Calculated properties

CuMg2InSe4 in Cm / DFT (r2SCAN) / density 4.43 g/cm³ / energy above competing phases 34 meV/atom / cohesive energy 3.46 eV/atom
BaBiHf7O16 in P1 / DFT (r2SCAN) / largest atomic moment 0.14 μB / magnetisation 0.04 T
LaLu8Y7O16(O2)8 in Cm / hybrid DFT (HSE06) / calculated band gap 5.75 eV
iron copper antimonide FeCuSb in P4/nmm, No. 129 / DFT (r2SCAN) / shear modulus 46 GPa / Young's modulus 121 GPa
PaZr2 intermetallic in P-6m2, No. 187 / r2SCAN+rVV10 / density 9.84 g/cm³ / energy above competing phases 62 meV/atom / cohesive energy 6.21 eV/atom / states at Fermi level 1.33 per eV per atom
vanadium iron boride V2FeB2 in P4/mbm, No. 127, isolated Ga solute atom / DFT (r2SCAN) / heat of solution of Ga on Fe's site 0.66 eV / heat of solution of Ga on Fe's site at saturation 1.20 eV / change of volume by one atom of Ga on Fe's site 2.6 Å³
InSiS3 in P-31m, No. 162 / DFT (r2SCAN) / calculated least direct gap 2.36 eV
HfTeSe in P21/m, No. 11 / r2SCAN+rVV10 / volume 28.6 Å³/atom
NaAu9Zn3 in C2/m / DFT (r2SCAN) / formation energy -0.20 eV/atom
ErAgPb intermetallic in P-62m, No. 189 / DFT (r2SCAN) / density 11.13 g/cm³ / energy above competing phases 23 meV/atom / states at Fermi level 0.13 per eV per atom
MgB12 in Fm-3m / DFT (r2SCAN) / bulk modulus 209 GPa
Nb3Mo3Al2 intermetallic in R32, No. 155, (01-11) surface plane / DFT (r2SCAN) / surface energy 2.66 J/m2
KNaMg3O4 in P-1, (10-1) surface / DFT (r2SCAN) (remark: may be polar) / surface energy 1.15 J/m2
yttrium bismuth palladium oxide Y6Bi17PdO36 in P1, No. 1 / DFT (r2SCAN) (remark: the magnetic order is undecided) / largest atomic moment 0.48 μB / magnetisation 0.01 T / lead of parallel spins over the best other order 0.0 meV per magnetic atom
magnesium nickel carbide Mg16NiC24 in C2, No. 5, without spin polarization / DFT (r2SCAN) / formation energy 0.18 eV/atom
TaAs in I41md, (103) surface / DFT (r2SCAN) / adsorption energy of whole CO2 in r2SCAN -0.72 eV
Sc2IrO6 in P321, (11-20) surface / DFT (r2SCAN) (remark: may be polar) / surface energy 1.35 J/m2
Pb16PtZr12Ti3O48 in P1, No. 1 / DFT (r2SCAN) / formation energy -2.56 eV/atom
tungsten indium gallium antimonide WIn16Ga15Sb32 in I-4m2, No. 119 / r2SCAN+rVV10 / density 5.73 g/cm³ / energy above competing phases 71 meV/atom / cohesive energy 3.03 eV/atom / states at Fermi level 0.01 per eV per atom
calcium yttrium sulfide CaY2S4 in Pnma, No. 62 / DFT (r2SCAN) / bulk modulus 66 GPa
ErHgIn2 intermetallic in Cmcm, No. 63 / r2SCAN+rVV10 (remark: 4f levels left out) / calculated band gap 0.00 eV
strontium gallium oxide Sr3Ga4O9 in P-1, No. 2 / DFT (r2SCAN) / elongation of the equilibrium shape 1.09 / flatness of the equilibrium shape 1.333 / share of the equilibrium shape on its main form of face 27 % / mean surface energy of the equilibrium shape 0.96 J/m² / formation energy of a 5 nm particle -2.427 eV per atom / sphericity of the equilibrium shape 0.90
cesium samarium copper selenide CsSm2CuSe4 in Cmcm, No. 63, gap: HSE06, wavelength: 589, thickness: 500 / r2SCAN with independent particles and HSE06's gap, where absorption reaches 1 per μm (remark: by direct transitions alone, 1.23 eV above the indirect gap) / photon energy at which absorption reaches 1 per μm 2.91 eV
Sc2OsAu intermetallic in Fm-3m, No. 225 / r2SCAN+rVV10 / formation energy -0.62 eV/atom
calcium cadmium arsenide Ca2CdAs2 in Cm, No. 8 / r2SCAN+rVV10 / volume 24.7 Å³/atom; vs experiment: volume = 25.00 Å³/atom (296 K, diffraction)
SrPd2Tl2 in Pnma, (201) surface / DFT (r2SCAN) / surface energy 0.68 J/m2
BiSbS3 in Pnma / hybrid DFT (HSE06) / calculated least direct gap 1.78 eV
alpha-Ta3P, (110) surface plane / DFT (r2SCAN) / surface energy 2.23 J/m2
copper mercury gallium selenide CuHg2GaSe4 in I-42m, No. 121 / DFT-PBEsol / shear modulus 20 GPa / Young's modulus 54 GPa
Co14Al intermetallic in P42/mnm, No. 136, (001) surface plane / DFT (r2SCAN) / surface energy 2.17 J/m2
nickel oxide NiO2 in Pa-3, No. 205 / DFT (r2SCAN) / density 5.62 g/cm³ / cohesive energy 4.18 eV/atom
BaTa2O6 in Fm-3m, (100) surface / DFT (r2SCAN) / semilocal electron affinity 3.01 eV / semilocal ionisation energy 5.51 eV